DFT results

When Cd₂SeTe (P4̄m2, tetragonal) ((001)-plane biaxial strain: -2.4%) is calculated with PBE+D3(BJ), the atomic volume is 30.8 Å3/atom.
We ran PBE+D3(BJ) on TaTe₂ (P6₃/mmc, hexagonal) and found that its D_calc is 9.552 g/cm3, its average nearest-neighbour interatomic distance is 2.786 Å, its unit-cell edge length a is 3.649 Å, its c-axis length is 26.30 Å and its mean distance between the tellurium site and the 3 closest atoms is 2.786 Å. Experiment gives TaTe2 (C2/m) a density of 9.4 g/cm³.
We ran PBE on B2 AlNi (Pm3̄m, cubic) and found that its density of electronic states g(E) within roughly 0.2 eV on either side of the Fermi level is 0.431 states/eV per atom, its isotropic shear modulus μ (Hill approximation) is 69.63 GPa, its aggregate Young's modulus Y (VRH) is 182.1 GPa, its c11 is 199.6 GPa, its c12 is 137.0 GPa and its c44 is 117.9 GPa. When it is measured, the shear modulus is 76 GPa, the Young's modulus is 206 GPa (B2), the C11 is 204.6 GPa (single crystal), the C12 is 143 GPa (B2, single crystal, 298 K) and the C44 is 112 GPa (B2, single crystal, 298 K).
When Tl₃Zn₃Nd₂ (Pmmm, orthorhombic) (+1.6% biaxial (010) strain at constant perpendicular cell length) is calculated with PBE, the calculated E_gap is 0.00 eV.